Cr₆C₅ [C2/m] by HSE → volume 9.0 Å³ per atom
YbRh₃B₂ [P6/mmm] by r²SCAN → volume 12.8 Å³ per atom
antiperovskite Ba3SnO [Pm-3m], -3% uniaxial strain along [001] by GGA-PBEsol → volume 30.8 Å³ per atom [measured: unstrained Ba3SnO (Pm-3m): volume 32.34 Å³/atom (diffraction)]
CrIBr₂ [C2], spins antiparallel between neighbouring (100) planes by HSE → net magnetic moment 0.00 μB per atom
MnPd₂ [C2/m] by AM05 → computed band gap 0.00 eV
Ba₂Ca₂AsBiS [I4mm] by r²SCAN → formation energy -1.55 eV per atom
Pt₂Pd₃Cu [P4/mmm], uniaxial strain ε = -0.8% along [100] by HSE → density of states within about 0.2 eV of the Fermi level 0.908 states/eV per atom
FePt2Ag [P4/mmm] by LDA → formation energy -0.10 eV per atom
In5GaP4Sb2 [Pmm2] by HSE → computed smallest direct gap 0.562 eV
SrAuBi [P-6m2] by WC (remark: doubtful: it includes the strain energy of another functional's geometry) → formation energy -0.69 eV per atom
cubic lithium sulphide by optB88-vdW → volume 15.5 Å³ per atom [measured: volume 15.62 Å³/atom (diffraction)]
TiCrP [P6̄2m], (0001) biaxial strain, ε = +1.6% by PBEsol+DMFT → largest lasting moment of a d shell in the paramagnet 0.248 μB, largest instantaneous moment of a d shell 1.930 μB, mass enhancement of the quasiparticles 1.285
wurtzite indium(III) arsenide [P6₃mc], (101̄0) biaxial strain, ε = +0.8% by HSE → computed smallest direct gap 0.356 eV, energy relative to the unstrained cell 1.612 meV/atom, mean in-plane stress, positive in tension 0.944 GPa [measured: InAs (wurtzite, P63mc): band gap 0.48 eV (nanostructure, 10 K, polarized photocurrent spectroscopy)]
lutetia (Lu₂O₃) [R3̄c] by M06-SX → computed smallest direct gap 5.872 eV, hole mass (harmonic mean over directions) 1.145 m_e [measured: Lu2O3 (Ia-3): band gap 5.5 eV (optical edge)]
C₁₀H₈ClNO₂S [P1̄] by rVV10 (remark: doubtful) → mean electron effective mass 3.07 electron masses
LaAgSeSO8 [P3m1] by WC (remark: doubtful: it includes the strain energy of another functional's geometry) → formation energy -1.31 eV per atom
Hf₂Ti₂PdCu [Cmmm] by r²SCAN → density of states within about 0.2 eV of the Fermi level 0.601 states/eV per atom
CaBi2ZrO6 [R3] by HSE (remark: doubtful: it includes the strain energy of another functional's geometry) → formation energy -2.27 eV per atom
Hg₂MnPN₄ [Fmm2] by WC → largest spin moment on one atom 3.568 μB
Sn3SiO8 [C222] by vdW-DF2 → mean electron effective mass 0.19 electron masses
Mg6SeS2Te3 [P31m] by GGA-PBEsol (remark: doubtful) → hole mass (harmonic mean over directions) 0.464 m_e
C₈H₆Se₂ [P2₁/c], at 1.5 GPa by PBEsol+D3(BJ) → volume 10.3 Å³ per atom
Pt3Se4 [R-3m], at 1 GPa by MGGAC → density of states within about 0.2 eV of the Fermi level 0.302 states/eV per atom
CO2 [P42/mnm], at 2 GPa by HSE06+D3 (remark: doubtful: two programs disagree under rVV10) → change in volume -14.88 %